DFT results

Task: estimate the DFT (PBEsol) result for SnGeSi4O12 in C2.
Answer: volume 14 Å³ per atom

Task: estimate the rev-vdW-DF2 result for CrAsBr in P3m1.
Answer: energy of formation -0.2 eV per atom

Task: estimate the DFT (PBEsol) result for SnC (0 0 1) in Pnnm (3.5 Å film).
Answer: electron affinity 4.1 eV

Task: estimate the PBE+rVV10L result for V_Sb (q = 0) (next to 2 Ga and 2 In) in AlGa2InSb4 in Pmm2 (under -1.6% of biaxial strain in the (001) plane ({001} on the underlying tetragonal axes), 32-atom cell, from the pure elements) (remark: doubtful: it includes the strain energy of another functional's geometry).
Answer: defect formation energy 1.8 eV

Task: estimate the DFT (PBE) result for Mo (1 1 0) (6.7 Å film).
Answer: work function 4.7 eV
Experiment gives the (110) surface of Mo (Im-3m) a work function of 4.95 eV ((110) face).

Q: What does PET-MAD-S 1.6 (machine-learned potential) give for Zn4Se3Te in Amm2?
A: The volume is 24 Å³ per atom.

Task: estimate the DFT (r2SCAN) result for V3NbTa2N6 in P-6 (remark: doubtful: it includes the strain energy of another functional's geometry).
Answer: energy of formation -1.3 eV per atom

Q: What does DFT (PBEsol) give for PdNiLi4As4 (1 0 0) in C2/m (6.3 Å film)?
A: The mean distance to the nearest neighbour is 2.516 Å, the distance between the film's outermost nuclei is 4.515 Å and the shortest distance between two atoms is 2.416 Å.

Q: What does PBE+D3(BJ) give for the (11-20) surface of Hg2SeTe in P3m1 (8.9 Å film)?
A: The electron affinity is 4.3 eV.

Q: What does PW91 give for hexagonal CdTe (10-10) (16.2 Å film) (remark: doubtful: it includes the strain energy of another functional's geometry)?
A: The surface energy is 0.2 J/m².

Q: What does DFT (PBEsol) give for Zr2HfN3 (0 0 1) in Immm (14.4 Å film)?
A: The work function is 2.9 eV.

Q: What does DFT (PBEsol) give for Sc4InN5 in R-3m?
A: The lattice constant a is 3.194 Å and the lattice constant c is 38.80 Å.

Task: estimate the DFT (PBE) result for Mg6SiSnGe in Imm2.
Answer: shear modulus (Hill average) 38.31 GPa, Young's modulus (Hill average) 90.90 GPa, highest zone-centre vibration of the computed cell 292.3 cm⁻¹, energy of mixing from Mg6SiGe2 and Mg6SiSn2 in the Immm structure 6.563 meV/atom, Poisson's ratio (Hill average) 0.186 and longitudinal speed of sound in a polycrystal 5.848 km/s

Task: estimate the PBE+D3(BJ) result for BiCuOTe (1 0 0) in P4/nmm (4.0 Å film).
Answer: work function 3.6 eV

Q: What does HSE06@PBE give for Ga6P3Sb2As (1 0 0) in C2 (6.1 Å film)?
A: The calculated smallest direct gap is 1.043 eV.

Task: estimate the DFT (PBEsol) result for YSc3InN5 in Imm2.
Answer: energy of formation -1.5 eV per atom

Task: estimate the SCAN result for N_O (next to 2 Mg and 4 Zn) in ZnMg2O3 in I4/mmm (under +0.75% of biaxial strain in the (001) plane, 16.7% N) (remark: doubtful: the moment doesn't fit the electron count, so bands are partly filled on this k-mesh).
Answer: net spin moment of the cell 0.818 μB and largest spin moment on one atom 0.313 μB

Task: estimate the r²SCAN+D3(BJ) result for InB3N2P2 in P2_1/m.
Answer: lattice constant a 5.532 Å, lattice constant b 3.050 Å, lattice constant c 13.22 Å, density 3.557 g/cm³, mean distance to the nearest neighbour 1.722 Å and β of the conventional cell 96.84 °

Q: What does DFT (PBEsol) give for In3AlSb4 in Pm-3m (remark: doubtful: the cell and its end members may not have kept one structure)?
A: The energy of mixing from InSb and AlSb in the Fm-3m structure is 22.53 meV/atom.

Task: estimate the PBE+U result for Sn_Al in AlCr2VO6 in R3 (1 in 4) (remark: not the ground state).
Answer: net spin moment of the cell 33 μB and largest spin moment on one atom 3.062 μB

Task: estimate the rev-vdW-DF2 result for orthorhombic GeS in Pnma.
Answer: lattice constant a 10.60 Å, lattice constant b 3.685 Å, lattice constant c 4.283 Å, density 4.155 g/cm³, mean distance to the nearest neighbour 2.458 Å and mean spacing of the layers 5.301 Å
As measured, it has a = 10.44, b = 3.65, c = 4.3 Å (diffraction, on the paper's own axes) and a density of 4.24 g/cm³ (orthorhombic).

Task: estimate the optB88-vdW result for SiC (11-20) in P3m1 (7.7 Å film) (remark: doubtful: it includes the strain energy of another functional's geometry).
Answer: surface energy 2.9 J/m²
Measurements on SiC (phase not stated) find a mean surface energy of 2.8 J/m² (ceramic).

Q: What does DFT (LDA) give for a 2D slab of Sb4S3Se3?
A: The electron affinity is 4.7 eV.

Q: What does DFT (PBEsol) give for a neutral Pt vacancy in FePtSi4 in R-3m (24-atom cell)?
A: The density of states within about 0.4 eV of the Fermi level is 0.440 states/eV per atom.